hexagonal Ni2In (P63/mmc): calculated and measured properties

Lattice constant a
- measured: 4.179 Å (β, Ni2In type)
- calculated, DFT-PBEsol: 4.245 Å
- calculated, DFT (r2SCAN): 4.268 Å
- calculated, DFT-PBE: 4.319 Å

Volume
- measured: 12.97 Å³/atom (diffraction)
- measured: 13.56 Å³/atom (diffraction)
- calculated, WC: 13.46 Å³/atom
- calculated, OFR2: 13.47 Å³/atom
- calculated, mBEEF: 13.57 Å³/atom
- calculated, DFT-PBE: 14.16 Å³/atom
- calculated, PET-OMat-S (machine-learned potential): 14.01 Å³/atom
- calculated, DFT (r2SCAN): 13.6 Å³/atom
- calculated, DFT (LDA): 13.09 Å³/atom
- calculated, DFT-PBEsol: 13.46 Å³/atom
- calculated, LAK: 14.47 Å³/atom
- calculated, SevenNet-0 (machine-learned potential): 14.04 Å³/atom
- calculated, PET-OMAD-S (machine-learned potential): 13.46 Å³/atom
- calculated, hybrid DFT (HSE06): 13.64 Å³/atom
- calculated, AM05: 13.43 Å³/atom
- calculated, optB88-vdW: 14.22 Å³/atom

Lattice constant c
- measured: 5.16 Å (B8_2)
- measured: 5.15 Å (β, B8)
- calculated, DFT-PBEsol: 5.159 Å
- calculated, DFT (r2SCAN): 5.19 Å
- calculated, DFT-PBE: 5.257 Å